- monoclinic MnPt<sub>2</sub>Co<sub>3</sub> intermetallic (#12): DFT-HSE06 (remark: doubtful: the cell isn't fully relaxed) net moment 1.91 μB per atom
- monoclinic CrHfCN (#14): DFT-HSE06 computed band gap 0.00 eV
- SrAuIn (Pnma): DFT-HSE06 energy of formation -0.67 eV per atom
- monoclinic lead zirconium titanium oxide Pb<sub>3</sub>ZrTi<sub>2</sub>O<sub>9</sub> (#8): DFT-r2SCAN volume 13.4 Å³ per atom
- C3H3BrO2 (Cmc21), at 2 GPa: r²SCAN+rVV10 mean electron mass 3.04 electron masses
- cubic MoPt<sub>3</sub> intermetallic (#221), -1.5% biaxial strain in the (001) plane: DFT-HSE06 computed band gap 0.00 eV
- tetragonal Y<sub>5</sub>LiIn<sub>4</sub> intermetallic (#123), at 2 GPa: DFT-PBEsol volume 24.4 Å³ per atom
- tetragonal SnGeSi<sub>4</sub>N<sub>8</sub> (#82): PET-OMat-S (machine-learned potential) volume 10.9 Å³ per atom
- orthorhombic IrCo<sub>3</sub> intermetallic (#44), +1.6% biaxial strain in the (001) plane: PBEsol+DMFT computed band gap 0.00 eV
- monoclinic C<sub>6</sub>H<sub>2</sub>Cl<sub>2</sub>O<sub>4</sub> (#14): TASK mean electron mass 3.54 electron masses
- monoclinic rubidium sodium bromide Rb<sub>2</sub>Na<sub>3</sub>Br<sub>5</sub> (#12), -1% uniaxial strain along [001]: WC computed band gap 3.96 eV
- orthorhombic Ru<sub>2</sub>NiCuAl<sub>6</sub> intermetallic (#38): PET-OMat-S (machine-learned potential) energy of formation -0.46 eV per atom
- tetragonal Zr<sub>2</sub>Sn intermetallic (#140): DFT-PBEsol energy of formation -0.51 eV per atom
- hcp Co: MEAM (force field) bulk modulus 195 GPa [experiment: bulk modulus = 190.2 GPa]
- tetragonal Mg<sub>2</sub>HgBN<sub>3</sub> (#139): PET-OMAD-S (machine-learned potential) bulk modulus 119 GPa
- cubic TaNi intermetallic (#221): PBEsol+DMFT largest lasting moment of a d shell in the paramagnet 0.136 μB, largest instantaneous moment of a d shell 1.060 μB, mass enhancement of the quasiparticles 1.201
- tetragonal FeAg<sub>8</sub> intermetallic (#139): EAM (force field) bulk modulus 116 GPa
- Ga6AlAsSb6 (R3m): DFT-PBEsol volume 27.8 Å³ per atom
- Mn5Pd (Amm2): WC density of states within about 0.2 eV of the Fermi level 1.263 states/eV per atom
- YAsTe (Pnma): DFT-PBEsol volume 24.1 Å³ per atom
- hexagonal BaMgNH (#186): DFT (LDA) computed band gap 1.89 eV
- CuReO4 (I41cd): MACE-MPA-0+D3(BJ) (machine-learned potential) bulk modulus 41 GPa [experiment: bulk modulus = 26 GPa (295 K, synchrotron X-ray diffraction in a diamond anvil cell with helium)]
- orthorhombic niobium ruthenium silicide NbRu<sub>6</sub>Si<sub>5</sub> (#65): r²SCAN+SOC (remark: doubtful: it includes the strain energy of another functional's geometry) energy of formation -0.57 eV per atom
- VZnGa2 (I-4m2), +1.2% uniaxial strain along [001]: DFT-r2SCAN volume 14.4 Å³ per atom